Calculated properties

In4TeSeS2 [Pm], sheet, 1 layer
functional: rev-vdW-DF2
electron effective mass m*: 0.20 mₑ

SrI2 [Pnma]
functional: PBE
average volume per atom: 44.9 Å^3/atom
experimental value: volume = 42.38 Å³/atom (diffraction)